{"compound": "Sc3NO3", "space_group": "P21/m", "system": "C substituting for N, 1 in 4", "method": "DFT (LDA)", "computed electronic gap between occupied and empty levels [eV]": 0.000}
{"compound": "monoclinic CdZn₂O₃", "space_group": "No. 6", "system": "nitrogen atom occupying an oxygen lattice site (site 4 of 6), x_N = 4.17%", "method": "DFT-r2SCAN", "lattice parameter a [angstrom]": 5.809, "b-axis lattice constant [angstrom]": 3.295, "lattice parameter c [angstrom]": 8.239, "mean distance between the dopant and its 4 nearest neighbours [angstrom]": 2.070, "atomic volume change ΔΩ/Ω0 [%]": 0.071}
{"compound": "TaTi3Ru4Ni4Pt4", "space_group": "Immm", "method": "vdW-DF2", "N(E) within ~0.4 eV of EF [states/eV per atom]": 0.878}
{"compound": "β-copper(II) orthovanadate", "system": "bismuth atom occupying a copper lattice site (site 1 of 2), 1 of 6 replaced", "lab value": "undoped Cu3V2O8 (P-1): band gap 2.18 eV (powder, diffuse reflectance)", "method": "BLYP", "remark": "not the ground state; doubtful: the moment doesn't fit the electron count, so bands are partly filled on this k-mesh", "computed maximum bandgap in the neighbourhood of the Fermi energy [eV]": 1.400, "computed electronic gap between occupied and empty levels [eV]": 0.000}
{"compound": "InGa2Sb3", "space_group": "Cmc21", "system": "(110) surface, 8.6 Å film", "method": "DFT-HSE06", "electron affinity χ [eV]": 3.57}
{"compound": "tetragonal Sc₅Ir₄In", "space_group": "No. 123", "method": "optB88-vdW", "remark": "doubtful: it includes the strain energy of another functional's geometry", "ΔHf [eV per atom]": -1.02}
{"compound": "hexagonal Ba₂Ga₃Si", "space_group": "No. 187", "method": "BLYP", "N(E) within ~0.2 eV of EF [states/eV per atom]": 0.589}
{"compound": "hexagonal Y₃CuAl₃Ge₂", "space_group": "No. 189", "method": "PET-OMAD-S (machine-learned potential)", "ΔHf [eV per atom]": -0.72}
{"compound": "tetragonal AgZn₂InTe₄", "space_group": "No. 121", "system": "gold atom occupying a zinc lattice site, 1 of 8 replaced", "method": "PET-OMat-S (machine-learned potential)", "ΔE_sub [eV]": 0.98}
{"compound": "(110) quaternary Heusler TiFeCoSn surface", "system": "d_slab = 6.3 Å", "method": "DFT-r2SCAN", "remark": "doubtful", "surface energy γ [J/m^2]": 1.68}
{"compound": "hexagonal MoAl₅", "space_group": "No. 182", "system": "tin atom occupying an aluminum lattice site (site 2 of 3), 1 of 30 replaced", "method": "DFT-HSE06", "N(E) within ~0.4 eV of EF [states/eV per atom]": 0.161}
{"compound": "triclinic Co₄Sb₄Te₃S", "space_group": "No. 1", "method": "DFT-HSE06", "remark": "doubtful: the average over energy may be far from the value at the Fermi level itself, and can even change the other way", "N(E) within ~0.4 eV of EF [states/eV per atom]": 0.136}
{"compound": "(001) orthorhombic Pd₆CuAl₂ surface", "space_group": "No. 69", "system": "d_slab = 12.1 Å", "method": "DFT-r2SCAN", "N(E) within ~0.2 eV of EF [states/eV per atom]": 0.282}
{"compound": "cubic Fe₃Ir", "space_group": "No. 225", "system": "neutral antisite iron on the iridium sublattice, supercell of 32 atoms", "method": "DFT-r2SCAN", "mean outward displacement of first-shell atoms from the defect site [angstrom]": -0.028, "maximum change in position of a host atom [angstrom]": 0.028}
{"compound": "trigonal NaFeAlH₆", "space_group": "No. 149", "system": "neutral oxygen in an interstitial position, supercell of 72 atoms", "method": "WC", "remark": "doubtful: the cell's symmetry or starting geometry may have kept it from a lower structure", "largest local spin magnetic moment μ_spin [μ_B]": 0.325}
{"compound": "trigonal TaPt₂S₃Se₃", "space_group": "No. 156", "system": "neutral antisite sulfur on the selenium sublattice (site 2 of 3), supercell of 36 atoms", "method": "r²SCAN+D3(BJ)", "mean outward displacement of first-shell atoms from the defect site [angstrom]": -0.040, "maximum change in position of a host atom [angstrom]": 0.042}
{"compound": "orthorhombic RuCo₃Si₈", "space_group": "No. 69", "system": "nickel atom occupying a cobalt lattice site (site 2 of 2), 1 of 6 replaced", "method": "DFT-PBEsol", "ΔE_sub [eV]": -0.02}
{"compound": "CoFCl", "space_group": "P21/m", "system": "sheet, 1 layer", "method": "mTASK", "remark": "doubtful", "average electron effective mass [m_e]": 8.88}
{"compound": "TaPd2", "space_group": "I4/mmm", "method": "PBEsol+DMFT", "maximum long-time d-shell magnetic moment in the paramagnetic phase [μ_B]": 0.015, "largest instantaneous d-electron local moment [μ_B]": 0.814, "quasiparticle mass renormalisation": 1.012}
{"compound": "Fe2GeO5", "space_group": "Cmcm", "system": "(001) surface, 14.2 Å film", "method": "DFT-HSE06", "largest local spin magnetic moment μ_spin [μ_B]": 4.118}
{"compound": "NaBaAgSnSe4", "space_group": "I-4", "system": "Ca substituting for Na, 1 in 4", "method": "MACE-MPA-0 (machine-learned potential)", "ΔE_sub [eV]": -1.24}
{"compound": "monoclinic Zr₃Ti₂TaN₆", "space_group": "No. 12", "method": "DFT-HSE06", "computed Eg [eV]": 0.00}
{"compound": "theta-CuGa₂", "method": "PET-MAD-S 1.6 (machine-learned potential)", "ΔHf [eV per atom]": -0.10}
{"compound": "cubic Y₄Po₃Te", "space_group": "No. 221", "method": "PET-MAD-S 1.6 (machine-learned potential)", "remark": "doubtful: the cell and its end members may not have kept one structure", "excess enthalpy over a mechanical mixture of Fm-3m YPo and Fm-3m YTe [meV/atom]": 8.858}